According to r²SCAN+D3(BJ)-ATM, orthorhombic HfKF₅ in Immm, orthorhombic has a calculated minimum direct band gap of 7.536 eV.
At the HSE06 level, tetragonal GaAuMg₂Se₄ in I-42m, tetragonal (at 8 GPa) shows a calculated minimum direct band gap of 2.302 eV.
According to HSE06, cubic PdTiBa₂O₆ in Fm-3m, cubic (on the lattice of Ba2ZrPdO6) has a calculated minimum direct band gap of 1.813 eV.
According to HSEsol, PbAs2Te4 in R-3m (on the lattice of GeAs2Te4) has a calculated minimum direct band gap of 0.759 eV.
At the PBEsol level, Sr2ZnI6 in C2/m shows a calculated minimum direct band gap of 1.975 eV.
At the TM level, TlHGeF6 in P1 (on the lattice of TlHSnF6) shows a calculated minimum direct band gap of 5.122 eV.
According to r²SCANh, cubic BaTe in Pm-3m, cubic has a calculated minimum direct band gap of 1.922 eV.
At the DSH level, tetragonal Lu₂Ba₃O₆ in I4/mmm, tetragonal shows a calculated minimum direct band gap of 5.398 eV.
According to HSE06, monoclinic Pb₂K₂Se₃ in C2/m, monoclinic has a calculated minimum direct band gap of 1.984 eV.
According to HSE06, M-type TaLuO₄ (-0.5% uniaxial strain along [001]) has a calculated minimum direct band gap of 5.893 eV.
At the mTASK level, rock-salt ZnO in Fm-3m (+1.5% uniaxial strain along [001]) shows a calculated minimum direct band gap of 3.682 eV. As measured, unstrained ZnO (wurtzite, P63mc) has a band gap of 3.2 eV.
According to HISS, monoclinic ordered Ge₀.₈Si₀.₂ in C2/m, monoclinic has a calculated minimum direct band gap of 1.665 eV. Measurements on Ge0.8Si0.2 (hexagonal (lonsdaleite, 2H) random alloy, P63/mmc) find a band gap of 0.57 eV (nanostructure, 4 K, photoluminescence).
At the HISS+SOC level, Pb3S2Se in C2/c (-0.8% biaxial strain in the (001) plane) shows a calculated minimum direct band gap of 0.369 eV, a strain energy of 0.997 meV per atom and an average in-plane stress (tensile positive) of -0.721 GPa.
At the r2SCAN level, orthorhombic Al₂BP₃ in Imm2, orthorhombic (+2.25% biaxial strain in the (001) plane, other dimensions held) shows a calculated minimum direct band gap of 1.591 eV.
At the HISS level, rutile SnO₂ (+0.75% biaxial strain in the (100) plane) shows a calculated minimum direct band gap of 4.293 eV, a strain energy of 1.368 meV per atom and an average in-plane stress (tensile positive) of 2.479 GPa. When unstrained SnO2 (rutile, P42/mnm) is measured, the band gap is 3.5 eV.
At the HSEsol level, MgAgAs-type SnAuSc (-3% uniaxial strain along [001], other dimensions held) shows a calculated minimum direct band gap of 1.699 eV.
According to r2SCAN, rhombohedral ordered Cd₀.₂Hg₀.₆Zn₀.₂S in R3m, rhombohedral has a calculated minimum direct band gap of 0.338 eV.
According to HSE06, orthorhombic ordered Mg₀.₂₅Cd₀.₇₅Se₀.₂₅Te₀.₇₅ in Pmm2, orthorhombic (+2% uniaxial strain along [010]) has a calculated minimum direct band gap of 1.730 eV.
At the PBE0 level, K2NiF4-type Ca2SiO4 in I4/mmm (+2% biaxial strain in the (100) plane) shows a calculated minimum direct band gap of 7.632 eV, a strain energy of 8.340 meV per atom and an average in-plane stress (tensile positive) of 6.101 GPa.
At the HSE06 level, rhombohedral Ag₅H₄F in R-3m, rhombohedral (on the lattice of Na5H4F) shows a calculated minimum direct band gap of 1.480 eV.
According to r2SCAN, high-temperature Ru₂Ge₃ (at 6 GPa) has a calculated minimum direct band gap of 0.426 eV. In experiments on Ru2Ge3 (tetragonal (high-temperature), P-4c2) at ambient pressure, the band gap is 0.34 eV (high-temperature phase, from resistivity, resistivity vs temperature).
At the rVV10 level, hexagonal ordered Ba₀.₂₅Ca₀.₇₅Se in P6₃/mmc, hexagonal shows a calculated minimum direct band gap of 2.448 eV.
At the r²SCAN+D4 level, rhombohedral ZnK₂RbCsSb₂ in R3m, rhombohedral shows a calculated minimum direct band gap of 1.193 eV.
At the M06 level, trigonal GeBi₄Te₇ in P-3m1, trigonal (-3% biaxial strain in the (0001) plane) shows a calculated minimum direct band gap of 1.936 eV. Experimentally, unstrained GeBi4Te7 (P-3m1) has a band gap of 0.22 eV (0 K).